First-principles data

| crystal | symmetry | system | observed | method | remark | result |
|---|---|---|---|---|---|---|
| MgSbO2F | P21/m | - | - | r2SCANh | - | calculated bandgap energy 4.40 eV |
| GeSi5 | Imm2 | uniaxial strain ε = -2.25% along [010] | - | GFN1-xTB (tight binding) | - | energy relative to the unstrained structure 4.373 meV atom⁻¹; uniaxial stress (tension positive) -2.816 GPa |
| GeVAsO6 | P312 | - | - | DFT (PBEsol) | - | softest optical mode frequency at q = 0 (negative if unstable) -158.4 1/cm |
| Sr2Au | Fm-3m | - | - | DFT (LDA) | - | V/N 34.1 Å³ per atom |
| SiGe | C2/m | - | - | DFT (r2SCAN) | - | unit-cell edge length a 13.01 angstrom; b-axis length 3.926 angstrom; unit-cell edge length c 6.792 angstrom; crystal density 3.917 g/cc; average nearest-neighbour interatomic distance 2.377 angstrom; β (conventional cell) 100.0 ° |
| Ca2HfZrP4 | P2/m | fixed Sr2HfZrP4 cell | - | DFT (PBEsol) | - | softest optical mode frequency at q = 0 (negative if unstable) 76.41 1/cm |
| MgCdZn2S4 | I-4 | - | - | WC | - | calculated bandgap energy 1.94 eV |
| Mo2GeSi3 | C2 | on the lattice of Ti2GeSi3 | - | optB88-vdW | - | electronic density of states near the Fermi level (within about 0.2 eV) 0.145 states/eV per atom |
| Sr2Ge4Te5S | C2/m | - | - | DFT (PBEsol) | - | softest optical mode frequency at q = 0 (negative if unstable) -105.1 1/cm |
| CoPdAgIn | Pmmm | +4.5% shear, axes [001] and [010] | - | hybrid DFT (HSE06) | - | electronic density of states near the Fermi level (within about 0.2 eV) 0.300 states/eV per atom; spin polarization around the Fermi energy -1.02 %; highest spin moment of any atom 2.051 Bohr magnetons; energy relative to the unstrained structure 5.022 meV atom⁻¹; σ_shear 2.257 GPa |
| Ca2Pd3Ga | R-3m | - | - | DFT (PBEsol) | - | C33 176.6 GPa; C44 23.78 GPa; orientationally averaged unscreened plasma frequency 4.431 eV; in-plane Drude plasma frequency 3.693 eV; unscreened plasma frequency along c 5.623 eV; direction-averaged ρλ 15.56 10⁻¹⁶ Ω m² |
| HfTiN2O | I4mm | under biaxial strain of -0.8% in the (110) plane | - | hybrid DFT (HSE06) | - | calculated min. direct gap 2.439 eV |
| dicalcium cuprate | Immm | - | highest zone-centre phonon = 670 cm⁻¹ (powder, FTIR transmission) | PET-OMat-S (machine-learned potential) | without LO-TO splitting | highest optical phonon frequency at Γ 627 1/cm |
| Sr2CN2F2 | P-3m1 | -1% uniaxial strain along [1-100] | - | hybrid DFT (HSE06) | - | unit-cell edge length a 4.016 angstrom; unit-cell edge length c 8.384 angstrom; crystal density 3.568 g/cc; average nearest-neighbour interatomic distance 1.947 angstrom; shortest Sr–neighbor distance in the first coordination shell 2.488 angstrom; maximum first-shell bond length around strontium 2.647 angstrom |
| Ru3Ir | P63/mmc | - | - | DFT (r2SCAN) | - | calculated bandgap energy 0.00 eV |
| AuCoS2 | P63/mmc | - | - | PET-MAD-S 1.6 (machine-learned potential) | - | V/N 16.6 Å³ per atom |